Simulation summary

Cu₂MgS₂ (copper magnesium sulfide) [P3̄m1] was studied in r²SCAN, where its density equals 4.65 g/cm³, its energy above competing phases equals 60 meV/atom and its cohesive energy equals 3.82 eV/atom.
BiCuS2 [Pnma] was studied in r²SCAN+rVV10, where its net magnetic moment equals 0.00 μB per atom.
Within r²SCAN+rVV10, Cl2 I2 Nb1 [Immm] is found to have a formation energy of -1.03 eV per atom.
Within HSE, Al1 B1 Cu2 S4 [P4̄2m] is found to have a theoretical band gap of 2.17 eV.
Within r²SCAN+U+rVV10, vacancy-ordered double perovskite Cs₂TiCl₆ is found to have a density of 3.34 g/cm³ and an energy above competing phases of -75 meV/atom. As measured, it has a density of 3.28 g/cm³ (298 K).
Within r²SCAN, Ag1 O6 P2 [Pbam] is found to have a theoretical band gap of 1.10 eV.
Br1 Cs1 F4 Tl4 [R3̄m] was studied in HSE, where its theoretical least direct gap equals 3.16 eV.
Within GGA-PBE, KBiTe₂ (potassium bismuth telluride) [R3̄m] is found to have a formation energy of -0.63 eV per atom.
BaLa₂S₄ (barium lanthanum sulfide) [Pm] was studied in r²SCAN, where its net magnetic moment equals 0.00 μB per atom.
rocksalt SnSe was studied in HSEsol, where its volume equals 26.2 Å³ per atom. When SnSe (Fm-3m) is measured, the volume is 27.27 Å³/atom (diffraction).
monoclinic ZnSiO₃ pyroxene was studied in r²SCAN, where its volume equals 11.1 Å³ per atom. Experimentally, it has a volume of 11.05 Å³/atom (diffraction).
AuBe2 [P-62m] was studied in r²SCAN, where its net magnetic moment equals 0.00 μB per atom.
Within r²SCAN, Nb₄Al intermetallic [I4/mmm] is found to have a volume of 17.5 Å³ per atom.
Within r²SCAN+rVV10, ZnBe₂MoN₄ (zinc beryllium molybdenum nitride) [I4̄] is found to have a theoretical band gap of 2.48 eV.
Cr₂ZrWO₈ (chromium zirconium tungsten oxide) [P2] was studied in r²SCAN, where its net magnetic moment equals 0.00 μB per atom.
Within r²SCAN+rVV10, K2RuBr6 [C2/m] is found to have a formation energy of -1.13 eV per atom.
Be1 Fe2 O12 Te4 [I4̄2d] was studied in a learned potential, at 300 K with vibrations, on a structure that the potential relaxed and DFT didn't, where its volume at 300 K with vibrations by a learned potential equals 15.07 Å³ per atom.
Na3 O12 Te2 V2 [P1] was studied in r²SCAN, where its largest atomic moment equals 0.59 μB, its magnetisation equals 0.04 T and its lead of parallel spins over the best other order equals 1 meV per magnetic atom.
TlCuCoS₂ (thallium copper cobalt sulfide) [Cc] was studied in a study of an altermagnet's splitting in HSE06 (with r²SCAN's k-mesh correction) (remark: from a coarse k-mesh), where its mean altermagnetic splitting in HSE06 equals 0.068 eV.
Within r²SCAN, RbUBe₄P₄ (rubidium uranium beryllium phosphide) [P4/mmm] is found to have a largest atomic moment of 2.52 μB, a magnetisation of 0.00 T and a lead of parallel spins over the best other order of -28 meV per magnetic atom.
Within r²SCAN, Rb2Al2Sb2O7 [P-3m1] is found to have a density of 4.10 g/cm³, an energy above competing phases of -52 meV/atom and a cohesive energy of 4.92 eV/atom.
Within GGA-PBE, GdHO [Pnma] is found to have a volume of 13.3 Å³ per atom.
Within r²SCAN, Li₂WAl intermetallic [P4/nmm] is found to have a formation energy of -0.03 eV per atom.
Within r²SCAN, Cl1 F4 Li2 Mn1 [C2/m] is found to have a largest atomic moment of 3.16 μB and a magnetisation of 0.00 T.